First-principles data

DFT (r2SCAN) run on intermetallic Fe5Ga (space group C2/m, No. 12) finished: volume = 12.0 Å³ per atom
DFT (PBEsol) run on intermetallic Zr3Ga3Al (space group C2/m, No. 12) finished: volume = 18.2 Å³ per atom
r²SCAN+D3(BJ) run on TiSnPtS6 (titanium tin platinum sulfide) (space group R3, No. 146) finished: volume = 20.8 Å³ per atom
DFT (r2SCAN) run on Hf2RuAl3 (space group P63/mmc) finished: volume = 16.6 Å³ per atom
r²SCAN+rVV10 run on intermetallic V4Ni2Pd (space group Cmmm, No. 65) finished: volume = 12.6 Å³ per atom
PET-MAD-S 1.6 (machine-learned potential) run on In2SbSe (space group C2/m, No. 12) finished: volume = 26.5 Å³ per atom
rVV10 run on HfSeTe (space group Pm) finished: volume = 28.9 Å³ per atom
MACE-MPA-0 (machine-learned potential) run on intermetallic Fe4Co6AlGa (space group C2/m, No. 12) finished: volume = 11.7 Å³ per atom
r²SCAN+rVV10 run on intermetallic FePd3Cu (space group Cmcm, No. 63) finished: volume = 13.6 Å³ per atom
DFT (PBEsol) run on intermetallic Y2Pd2Cu3 (space group C2/m, No. 12) finished: volume = 17.1 Å³ per atom
PET-MAD-S 1.6 (machine-learned potential) run on Ta4GaSe4S4 (space group F-43m) finished: volume = 21.3 Å³ per atom
DFT (PBEsol) run on Cs2K2Mg4Sb3As (space group I4mm, No. 107) finished: volume = 32.5 Å³ per atom
DFT (PBEsol) run on intermetallic MnFePt6Ni (space group Fmm2, No. 42) finished: volume = 14.0 Å³ per atom
r²SCAN+D3(BJ) run on Y5Sc3C2N2S4 (space group Cm, No. 8) finished: volume = 16.8 Å³ per atom
SevenNet-0 (machine-learned potential) run on Cs5CuSb2 (space group R-3m) finished: volume = 46.7 Å³ per atom
DFT (r2SCAN) run on spinel Ag2MoO4 finished: volume = 14.4 Å³ per atom; vs observed: volume = 14.45 Å³/atom (298 K, diffraction)
DFT (PBEsol) run on Sn4Ge3C (space group Cm, No. 8) finished: volume = 24.9 Å³ per atom
r²SCAN+D4 run on intermetallic Ba2AuCu (space group R3m, No. 160) finished: volume = 37.8 Å³ per atom
PET-MAD-S 1.6 (machine-learned potential) run on Au10ZnAgSb2 (gold zinc silver antimonide) (space group I4/mmm, No. 139) finished: volume = 19.6 Å³ per atom
DFT (r2SCAN) run on Pb6Se5Te (space group C2/m, No. 12) finished: volume = 30.4 Å³ per atom
DFT (r2SCAN) run on intermetallic WRh2 (space group Pnma, No. 62) finished: volume = 14.3 Å³ per atom
DFT (PBEsol) run on Ta4NbGe3 (tantalum niobium germanide) (space group I4/mcm, No. 140) finished: volume = 16.2 Å³ per atom
PET-OMat-S (machine-learned potential) run on Mn2FeGe (manganese iron germanide) (space group F-43m, No. 216) finished: volume = 11.6 Å³ per atom
DFT (r2SCAN) run on intermetallic Ti8Ir2AgAu (space group I4/mmm, No. 139) finished: volume = 16.2 Å³ per atom
hybrid DFT (HSE06) run on BSi2P (space group I-42d) finished: volume = 15.1 Å³ per atom
DFT (PBEsol) run on CuGaSTe (space group Cc, No. 9) finished: volume = 22.4 Å³ per atom
PET-OMat-S (machine-learned potential) run on intermetallic NiCu (space group C2/m, No. 12) finished: volume = 11.2 Å³ per atom
r²SCAN+D3(BJ) run on ZrTaNbMoS8 (space group Pmm2, No. 25) finished: volume = 19.9 Å³ per atom
SevenNet-l3i5 (machine-learned potential) run on AuO (space group P21/c) (remark: doubtful: it relaxed to a cell whose proportions differ from the given one's by over 8%) finished: volume = 15.6 Å³ per atom
PET-OMat-S (machine-learned potential) run on Mg2Eu (space group P63/mmc) finished: volume = 28.7 Å³ per atom; vs observed: volume = 30.40 Å³/atom (diffraction)
r²SCAN+D3(BJ) run on HfZrTaTe6 (hafnium zirconium tantalum telluride) (space group Cm, No. 8) finished: volume = 30.1 Å³ per atom
rVV10 run on Ta2TiPt2Se10 (tantalum titanium platinum selenide) (space group Cm, No. 8) finished: volume = 22.7 Å³ per atom